Computed values

Within MACE-MPA-0 (a learned potential that was trained on PBE), at its own relaxed structure and not DFT's, yuanjiangite (SnAu) is found to have a volume of 23.9 Å³/atom. In the lab, it shows a volume of 22.35 Å³/atom (diffraction).

B20 ReSi was studied in vdW-DF-cx, where its formation energy equals -0.30 eV/atom. When it is measured, the formation enthalpy is -42.6 kJ/mol (298 K).

Within HSE, ThO2 (Fm-3m) is found to have a theoretical least direct gap of 6.23 eV. As measured, it has a band gap of 5.4 eV (fluorite (cubic), single crystal, spectroscopic ellipsometry).

Within revPBE+D3, AgAsSe2 (R-3m) is found to have a lattice constant a of 3.842 Å and a lattice constant c of 19.133 Å. In experiments on it, a = 3.915, c = 20.376 Å (diffraction).

AgGaTe2 (I-42d) was studied in revPBE, where its theoretical least direct gap equals 0.18 eV. As measured, it has a band gap of 1.32 eV (chalcopyrite, direct).

L12 Pt3Cr was studied in rev-vdW-DF2, where its lattice constant a equals 3.893 Å. As measured, it has a = 3.873 Å (diffraction).

AgInTe2 (I-42d) was studied in B3LYP, where its volume equals 36.2 Å³/atom. In experiments on AgInTe2 (I-42d), the volume is 33.02 Å³/atom (diffraction).

Heusler Ni2NbGa (Fm-3m) was studied in GGA-PBEsol, where its lattice constant a equals 5.910 Å. When it is measured, a = 5.956 Å (experimental value quoted from Waki et al.).

γ-CuI (F-43m) was studied in HSE06+D3, where its bulk modulus equals 46 GPa. In the lab, CuI (F-43m) shows a bulk modulus of 35.5 GPa.

Ga3Ce3Ge2O10S3 (P-62c) was studied in revPBE+D3, where its volume equals 15.6 Å³/atom.

BiTl2P2S7 (C2/c) was studied in SCAN, where its volume equals 26.2 Å³/atom. In experiments on it, the volume is 25.30 Å³/atom (175 K, diffraction).

B2 ScPt (Pm-3m) was studied in revPBE+D3, where its lattice constant a equals 3.241 Å. In the lab, it shows a = 3.268 Å (CsCl type).

1T-SnSe2 (P-3m1) was studied in PBE0, where its formation energy equals -0.40 eV/atom. In experiments on it, the formation enthalpy is -120 kJ/mol (298 K, thermochemical tables).

Gd2O3 (Ia-3) was studied in revPBE, where its spin moment of Gd equals 6.80 μB.

Cr2N (P-31m) was studied in PBE+D3, where its formation energy equals -0.44 eV/atom. When it is measured, the formation enthalpy is -114.7 kJ/mol (298 K).

Within revPBE, ZnTe is found to have a TO phonon at Γ of 161 cm⁻¹. Experiment gives it a zone-centre TO phonon of 177 cm⁻¹ (zincblende, bulk sample).

Within vdW-DF3-opt2, NbI5 (P-1) is found to have a lattice constant a of 6.958 Å, a lattice constant b of 7.537 Å, a lattice constant c of 10.247 Å, a cell angle α of 108.93 degrees, a cell angle β of 90.84 degrees and a cell angle γ of 116.42 degrees. In experiments on NbI5 (P-1), a = 7.591, b = 10.322, c = 6.977 Å (X-ray diffraction, on the paper's own axes).

Fe3Y (R-3m) was studied in MS2, where its lattice constant a equals 5.078 Å and its lattice constant c equals 24.019 Å. In experiments on Fe3Y (R-3m), a = 5.133, c = 24.6 Å (PuNi3 type).

trirutile Ta2MgO6 was studied in r2SCAN+D4, where its volume equals 11.3 Å³/atom. In the lab, it shows a volume of 11.38 Å³/atom (diffraction).

Within r2SCANh, A15 IrNb3 is found to have a net magnetic moment of 0.00 μB/atom.

Within B3LYP, TiAg2Cs2S4 (P4_2/mcm) is found to have a theoretical band gap of 2.98 eV. Experimentally, it has a band gap of 2.44 eV (optical absorption).

alpha-NiS was studied in r2SCAN0, where its theoretical least direct gap equals 4.12 eV.

Within r²SCAN, cubic PbF2 is found to have a cohesive energy of 4.08 eV per atom. Measurements on PbF2 (phase not stated) find a cohesive energy of 244.2 kcal/mol.

Within PBE0, ZnBr2 (I41/acd) (remark: it relaxed far from the starting structure) is found to have a volume of 35.6 Å³/atom. Measurements on it find a volume of 29.42 Å³/atom (diffraction).

Within r2SCAN+D4, Laves phase Bi2Cs is found to have a formation energy of -0.34 eV/atom.

CuCrO2 (R-3m) was studied in r2SCAN+U (remark: with HSE06's ε∞), where its highest phonon at Γ with LO-TO splitting equals 771 cm⁻¹.

Hg7InS6Cl5 (P-1) (on the r2SCAN+rVV10 structure) was studied in HISS, where its theoretical band gap equals 2.97 eV. When Hg7InS6Cl5 (triclinic) is measured, the band gap is 2.54 eV.

Within r2SCANh, In3CuK2Se6 (C2/c) (on the r2SCAN+rVV10 structure) is found to have a theoretical band gap of 1.78 eV.

In3Ce (Pm-3m) was studied in optB88-vdW, where its formation energy equals -0.42 eV/atom. In experiments on In3Ce (Pm-3m), the formation enthalpy is -47.88 kcal/mol (AuCu3 type, 298 K, DTA).

Pt (Fm-3m) was studied in vdW-DF2, where its elastic constant C33 equals 202 GPa, its elastic constant C44 equals 27.1 GPa and its elastic constant C66 equals 27.1 GPa. As measured, it has a C44 of 76.5 GPa (single crystal, 300 K).

scacchite (MnCl2) (R-3m) was studied in GGA-PBEsol, where its theoretical band gap equals 1.95 eV.

Within rev-vdW-DF2, scheelite-type WCaO4 is found to have a bulk modulus of 81 GPa. Measurements on it find a bulk modulus of 80.54 GPa (tetragonal, 293 K, adiabatic, Hill average of single-crystal elastic constants).